First-principles data

crystal; symmetry; case; functional; result; lab value
monoclinic rubidium tetrachloromanganate(II) (Rb₂MnCl₄); P2₁/m, No. 11; -; GGA-PBE; "largest atom-resolved magnetic moment 4.13 Bohr magnetons; magnetization 0.00 T; energy of the lowest non-ferromagnetic order relative to the ferromagnetic state -1 meV per magnetic atom"; Rb2MnCl4 (tetragonal, I4/mmm): ordered moment 4.4 μB (for Mn, 4.2 K)
orthorhombic Rh₂Ir₃Si₃; Pbam, No. 55; -; GGA-PBE; E_f -0.60 eV per atom; -
tetragonal Zr₂CN; P4/mmm, No. 123; nonmagnetic calculation; r²SCAN; E_f -1.52 eV per atom; -
rhombohedral LiLa₂AsO₆; R3̄, No. 148; -; G0W0 from r2SCAN; computed smallest vertical QP gap minus fundamental QP gap (G₀W₀ without e–h interaction) 0.24 eV; -
PbI2; R-3m; -; GGA-PBE; volume 49.6 Å³/atom; volume 41.84 Å³/atom (diffraction)
cubic Cs₂CuInCl₆; Fm3̄m, No. 225; -; r2SCAN+rVV10; E_f -1.72 eV per atom; -
orthorhombic RuOF₃; Immm, No. 71; -; r2SCAN+rVV10; "largest atom-resolved magnetic moment 1.13 Bohr magnetons; magnetization 0.00 T; magnitude of the spin polarization at the Fermi level 0.0 %; energy of the lowest non-ferromagnetic order relative to the ferromagnetic state -180 meV per magnetic atom"; -
tetragonal LuB₂C₂; I4/mcm, No. 140; -; r²SCAN; volume 9.7 Å³/atom; LuB2C2 (P4/mbm): volume 9.76 Å³/atom (diffraction)
tetragonal Sm₂WSiO₈; I4̄m2, No. 119; -; r²SCAN; "ρ 6.30 g/cm3; E_compound − E_competing phases 60 meV per atom"; -
cubic Hf₃ZnN; Pm3̄m, No. 221; -; GGA-PBE; volume 17.0 Å³/atom; -
tetragonal MgVHO₂; P4/mmm, No. 123; -; r2SCAN linear response, Monte Carlo; Néel temperature from linear-response theory 603 K; -
orthorhombic RaAg₂SnTe₄; C222₁, No. 20; -; r2SCAN+rVV10; volume 34.7 Å³/atom; -